Computed values

optB86b-vdW predicts that Ni3P (I-4) has a net magnetization of 0.00 μB per atom. In experiments on HgCl2 (Pnma), the band gap is 4.4 eV. HSEsol gives HgCl2 (Pnma) a calculated energy band gap of 4.21 eV. Measurements on SrFe2As2 (I4/mmm) find a volume of 19.04 Å³/atom (diffraction). BLYP predicts that SrFe$_{2}$As$_{2}$ (I4/mmm) has a mean atomic volume of 20.4 Å^3/atom. Measurements on CuInTe2 (I-42d) find a band gap of 0.97 eV (single crystal, 300 K, direct, n-type, In-annealed, optical absorption). r²SCAN0 predicts that CuInTe2 (I-42d) has a calculated E$_{g}$^dir of 1.95 eV. Experimentally, PbSiO3 (P2/c) has a formation enthalpy of -1144.9 kJ/mol (alamosite, 298.15 K). revPBE+D3 predicts that alamosite (PbSiO$_{3}$) has a formation enthalpy of -2.13 eV atom⁻¹. RPBE gives Pb$_{7}$O$_{4}$(BO$_{3}$)Br$_{3}$ (C2/c) (remark: it relaxed far from the starting structure) a formation enthalpy of -1.25 eV atom⁻¹. As measured, YIr (Pm-3m) has a formation enthalpy of -132 kJ/mol, or -0.683 eV/atom (powder, direct synthesis calorimetry at 1473 K). revPBE predicts that CsCl-type YIr has a formation enthalpy of -0.78 eV atom⁻¹. As measured, BiTaO4 (Pnna) has a = 5.638, b = 11.773, c = 4.961 Å (diffraction, on the paper's own axes). SCAN gives BiTaO4 (Pnna) a unit cell dimension a of 5.661 Å, a lattice parameter b of 11.731 Å and a lattice parameter c of 4.977 Å. Experiment gives LiBr (Fm-3m) a = 5.501 Å (NaCl structure, 299 K). DFT-r2SCAN gives rock-salt LiBr (Fm-3m) a unit cell dimension a of 5.483 Å. BEEF-vdW gives TaCl$_{3}$ (C2/m) a spin moment of tantalum of 0.00 Bohr magnetons. Experiment gives SmRh2 (Fd-3m) a formation enthalpy of -197 kJ/mol (by direct synthesis calorimetry). revPBE+D3 predicts that SmRh$_{2}$ (Fd$\bar{3}$m) has a formation enthalpy of -0.67 eV atom⁻¹. DFT-r2SCAN predicts that α-MnSO$_{4}$ (remark: in its own antiferromagnetic order) has a net magnetization of 0.00 μB per atom. r²SCAN+rVV10 predicts that wurtzite-derived Zn$_{2}$PN$_{3}$ has a calculated E$_{g}$^dir of 3.85 eV. As measured, PdAl (Pm-3m) has a = 3.043 Å (CsCl type, high-temperature modification, X-ray diffraction). optB88-vdW gives B2 PdAl (Pm$\bar{3}$m) a unit cell dimension a of 3.073 Å. revPBE+D3 gives SrCu2O2 (I41/amd) a formation enthalpy of -1.26 eV atom⁻¹. As measured, CsH (Fm-3m) has a volume of 32.40 Å³/atom (diffraction). rVV10 predicts that B1 CsH has a mean atomic volume of 30.9 Å^3/atom. Measurements on CaTe (Fm-3m) find a volume of 31.93 Å³/atom (diffraction). rev-vdW-DF2 gives rock-salt CaTe (Fm$\bar{3}$m) a mean atomic volume of 31.8 Å^3/atom. In experiments on PbTiO3 (P4mm), the formation enthalpy is -1194 kJ/mol (298 K, Kubaschewski's thermochemical tables). r²SCAN+rVV10 predicts that tetragonal PbTiO3 (P4mm) has a formation enthalpy of -2.60 eV atom⁻¹. In experiments on CuI (F-43m), the formation enthalpy is -16.4 kcal/mol (298 K). r²SCAN+rVV10, corrected for spin-orbit coupling gives γ-CuI (F$\bar{4}$3m) a formation enthalpy of -0.15 eV atom⁻¹. MACE-MPA-0 (a learned potential that was trained on PBE), at its own relaxed structure and not DFT's gives YNiAl$_{2}$ (Cmcm) a formation enthalpy of -0.65 eV atom⁻¹. Experiment gives Nd4InSbS9 (P43212) a = 10.072, c = 27.829 Å (293 K, diffraction). revPBE predicts that Nd$_{4}$InSbS$_{9}$ (P4$_{3}$2$_{1}$2) has a unit cell dimension a of 10.364 Å and a lattice parameter c of 28.311 Å. Measurements on GdNi (Cmcm) find a formation enthalpy of -60 kJ/mol (298 K, high temperature calorimetry). BEEF-vdW gives GdNi (Cmcm) a formation enthalpy of -0.43 eV atom⁻¹. r²SCAN0 predicts that red bronze KMo$_{3}$O$_{9}$ (C2/m) has a spin moment of molybdenum of 0.00 Bohr magnetons. Experimentally, KHF2 (I4/mcm) has a highest zone-centre phonon of 1450 cm⁻¹ (infrared absorption between 90 and 293 K). AM05 predicts that alpha-KHF$_{2}$ (remark: without LO-TO splitting) has an ω$_{max}$(Γ) of 1606 1/cm.